DFT results

Task: estimate the rev-vdW-DF2 result for monoclinic Bi4P4Se8TeS3 (Pm).
Answer: average first-shell bond length around the P site 2.721 angstrom

Q: What does PBEsol give for trigonal Ba2PbTe3 (P-3m1) ((0001) biaxial strain, ε = +1%)?
A: The effective mass of electrons is 0.24 m_0.

Q: What does MEAM (force field) give for rock-salt NbC (Fm-3m) (+0.8% biaxial strain in the (110) plane)?
A: The mean atomic volume is 12.0 Å³ per atom.
Experimentally, unstrained NbC (Fm-3m) has a volume of 11.16 Å³/atom (diffraction).

Task: estimate the PET-OMat-S (machine-learned potential) result for hexagonal ZrAgGa (P63/mmc).
Answer: mean atomic volume 18.6 Å³ per atom

Task: estimate the DD-r²SCANH result for cadmium germanium diphosphide chalcopyrite ((110) biaxial strain, ε = +0.8%).
Answer: optical absorption threshold at 10 per micron 2.417 eV, spectral reflectance at 589 nm 34.38 %, refractive index n (λ = 589 nm) 3.824, extinction coefficient κ (λ = 589 nm) 0.192, refractive index n (λ = 193 nm) 1.839 and extinction coefficient κ (λ = 193 nm) 2.580
Measurements on unstrained CdGeP2 (chalcopyrite, I-42d) find a refractive index of 3.15 (at 10600 nm).

Task: estimate the r²SCAN+D3(BJ) result for monoclinic BiSbP2Te6 (Cm) ((100) in-plane biaxial strain of -4.5%, no out-of-plane cell relaxation).
Answer: mean density of states in a window of roughly ±0.2 eV centred on E_F 0.053 states/eV per atom, E_strain 36.89 meV per atom and mean in-plane normal stress in the tension-positive convention -4.679 GPa

Task: estimate the HSE06+D3(BJ) result for C8H4I2O2 (C2/c).
Answer: calculated direct band gap 4.374 eV

Q: What does PBEsol give for rhombohedral DyInSe2 (R-3m)?
A: The mass per unit volume is 6.728 g/cc, the average distance from each atom to its closest neighbor is 2.932 angstrom, the unit-cell parameter a is 4.079 angstrom, the lattice parameter c is 22.36 angstrom and the average of the 6 shortest interatomic distances from the In site is 3.165 angstrom.

Q: What does HSE06 give for Ag2TaNbO6 (R3)?
A: The effective mass of electrons is 0.75 m_0.

Q: What does Stillinger-Weber (force field) give for rhombohedral Cd2Hg5S7 (R3m)?
A: The bulk modulus is 66 GPa.

Q: What does HSE06+D3 give for rhombohedral MoH3F3 (R3m)?
A: The calculated band gap is 4.15 eV.

Task: estimate the LDA result for tetragonal ScNi4As2 (P42/mnm).
Answer: calculated band gap 0.00 eV